ScSiSe3, Ge substituting for Si in a sheet, 1 in 8 / SG4 / electron affinity: 4.81 eV
HfWO4 (P4/nmm), (100) surface, 5.3 Å film / PBEsol (remark: doubtful: the cells may differ in a second way, such as a distortion that only some of them made, so their differences needn't come from the stated change) / density of states within about 0.2 eV of the Fermi level: 0.578 states/eV per atom
GaAlCl4 (P21/c), Se substituting for Cl (site 2 of 4), 1 in 16 / rVV10 / calculated widest gap near the Fermi level: 3.027 eV / calculated gap between filled and empty levels: 0.235 eV
In3AlAs2Sb2 (P1, No. 1) / r2SCAN / calculated widest gap near the Fermi level: 0.296 eV / calculated gap between filled and empty levels: 0.296 eV
ScInCrF6 (C2, No. 5), (100) surface, 8.7 Å slab / HSE06 / electron affinity: 2.37 eV
HfPdSi (P-62m) / PET-OMat-S (machine-learned potential) (remark: without LO-TO splitting) / highest zone-center phonon frequency: 340 cm-1
Mg5Cu (P-62m, No. 189), (10-10) surface, 18.4 Å slab / TM / work function: 3.45 eV
SiWO5 (C2/c, No. 15), boron at the silicon position, on 1 of 4 sublattice sites / HSE06 / calculated widest gap near the Fermi level: 3.201 eV / calculated gap between filled and empty levels: 0.262 eV / net spin moment of the cell: 1 μB / largest spin moment on one atom: 0.399 μB
RhPt3 (P4/mmm), (110) surface, 7.8 Å film / MACE-MPA-0 (machine-learned potential) / surface energy: 2.04 J/m2
TiPtS4 (P-3m1), Fe substituting for Ti, 1 in 4 / rev-vdW-DF2 / substitution energy: 3.63 eV
Sc2RuZn2 (I4/mmm, No. 139), (110) surface, 6.8 Å slab / PBEsol / surface energy: 1.49 J/m2
Cd4ZnS4Te (I-4m2, No. 119) / PBEsol (remark: without LO-TO splitting) / highest zone-center phonon frequency: 285 cm-1
Ti3TaNb2Ru6 (P-3m1, No. 164), (10-10) surface, 3.8 Å slab / PBEsol / surface energy: 2.73 J/m2
Sb2SeS3 (Cm, No. 8) / r2SCAN+D3(BJ) / hole mass (harmonic mean over directions): 0.337 m_e / energy of mixing from SbSe2 and SbS2 in the C2/m structure: -0.921 meV/atom
MgSc2In (Cmcm, No. 63), neutral scandium-on-indium antisite, periodic cell with 32 atoms / HSE06 / density of states within about 0.4 eV of the Fermi level: 0.645 states/eV per atom
Na2Li2HfO4 (C2/m, No. 12), (001) surface, 12.2 Å slab / HSE06 / electron affinity: 0.88 eV
SnLaBiPbO6 (R3, No. 146) / PBEsol / mean electron effective mass: 0.74 m_e
Mg3Y3PtCu2 (P-62m) / PBEsol / density of states within about 0.4 eV of the Fermi level: 0.908 states/eV per atom
NiCr2S4 (I4_1/amd, No. 141), cadmium at the nickel position, on 1 of 4 sublattice sites / PBEsol (remark: doubtful) / lattice constant a: 6.837 Å / lattice constant c: 9.689 Å / mean distance from the doped site to its 4 nearest neighbours: 2.415 Å / change in volume per atom: 4.252 %
zinc-blende InAs (F-43m), Nb substituting for In, 25% Nb / SOGGA11 / calculated widest gap near the Fermi level: 0.548 eV / calculated gap between filled and empty levels: 0.000 eV; vs experimental value: undoped InAs (F-43m): band gap 0.36 eV
Zr3MnAl3Si2 (P-62m, No. 189), (10-10) surface, 22.7 Å slab / r2SCAN / surface energy: 1.67 J/m2
MgCd7Se6Te2 (C2, No. 5), neutral lithium interstitial, 32-site supercell, all Δμ = 0 relative to the elemental phases / HSE06 (remark: doubtful: it includes the strain energy of another functional's geometry) / formation energy: 0.06 eV
NiCu2Sn4 (C2/m, No. 12) / PBEsol / elastic Debye temperature: 270.7 K
Ta2Si (ditantalum silicide) (Pnma, No. 62), (100) surface, 16.8 Å slab / r2SCAN / surface energy: 3.40 J/m2
Hf2CSe (P63/mmc), (11-20) surface, 5.1 Å film / HSE06 / calculated band gap: 0.00 eV
Zr5P2S4 (R-3m, No. 166), neutral zirconium vacancy defect (site 2 of 3), periodic cell with 33 atoms / LDA / density of states within about 0.4 eV of the Fermi level: 0.396 states/eV per atom
Co6BSi2 (P-62m, No. 189), neutral cobalt-on-silicon antisite, 27-site supercell, all Δμ = 0 relative to the elemental phases / HSE06 (remark: doubtful: it includes the strain energy of another functional's geometry) / formation energy: -0.46 eV
Ru2Co2NiSi10 (C2/m, No. 12), (110) surface, 9.1 Å slab / WC / work function: 4.75 eV
3R beta-CuCNS (R3m, No. 160), platinum at the copper position, on 1 of 8 sublattice sites / r2SCAN / calculated widest gap near the Fermi level: 2.031 eV; vs experimental value: undoped CuCNS (beta, hexagonal (rhombohedral), R3m): band gap 3.6 eV (powder, UV-visible absorption)
Ta5Cr (C2/m, No. 12), (100) surface, 9.7 Å slab / mBEEF / calculated band gap: 0.00 eV
Ni2SnSb (P-6m2, No. 187), (11-20) surface, 7.8 Å slab / HSE12s / density of states within about 0.2 eV of the Fermi level: 0.595 states/eV per atom
MgSeO4 (magnesium selenate) (Pnma, No. 62), phosphorus at the oxygen position (site 3 of 3), on 1 of 32 sublattice sites / r2SCAN / substitution energy: 5.16 eV